DFT results

Formula	Symmetry	System	experimental value	Theory	Cell volume per atom [Å³/atom]
trigonal ordered Hf0.5Ti0.5O2	P-3m1	-	-	PBEsol	27
rhombohedral K2Br3	R-3c	pressure: 4 GPa	-	PBEsol	28
3C-SiC	-	+1% (001) biaxial strain	unstrained SiC (F-43m): volume 10.35 Å³/atom (diffraction)	PBE	11
monoclinic Ge2Si	C2/m	+1% (001) biaxial strain	-	AM05	22
B3 ZnO	-	ε_[111] = +3%, uniaxial	unstrained ZnO (P63mc): volume 11.90 Å³/atom (293 K, diffraction)	PET-OMat-S (machine-learned potential)	13
orthorhombic Ti2NbVO8	Pmmm	-	-	PBEsol	11
orthorhombic TlCu2Br3	Cmcm	-	-	MACE-MPA-0 (machine-learned potential)	29
cubic RbAu	Pm-3m	-1.5% (001) biaxial strain	unstrained RbAu (Pm-3m): volume 34.41 Å³/atom (293 K, diffraction)	revPBE	36
HfTi4Se10	P-3m1	-2.4% biaxial strain in the (0001) plane	-	PBE+D3(BJ)	20
tetragonal Sr2CuO2Br2	I4/mmm	-	volume 19.50 Å³/atom (diffraction)	PBE+D4	20
rhombohedral In2Al3P3As2	R3m	-	-	PET-OMAD-S (machine-learned potential)	23
rhombohedral In2NAs	R3m	-2% (0001) biaxial strain	-	PBE	22
tetragonal TiNiSi2	P4/mmm	+2% (001) biaxial strain	-	PBEsol	13
trigonal W3TaS4Se4	P3m1	+1.6% (0001) biaxial strain	-	PBE+D3(BJ)	19
hexagonal Be2Mn	P63/mmc	+0.8% (0001) biaxial strain	-	PET-MAD-S 1.6 (machine-learned potential)	8
hexagonal AgCuMn2O4	P63/mmc	-	-	PBE+U	13
trigonal TiMoS2Se2	P3m1	-	-	PBE+D3(BJ)	19
Hg2ZnTe3	P3m1	-	-	AM05	34
MgCdZn2O4	P3m1	-	-	PBEsol	13
monoclinic MgCd2ZnSe4	Cm	-	-	vdW-DF-C09	27
Hf2Mo2CN	Cmmm	+1% biaxial strain in the (010) plane	-	PBEsol	14
rock-salt ThC	Fm-3m	-	-	rVV10	20
Nb4AsP3	Cc	Cc order with 50% unlike pairs	-	PBEsol	16
RuPdZnPb	P4mm	+1.6% biaxial strain in the (001) plane	-	LDA	16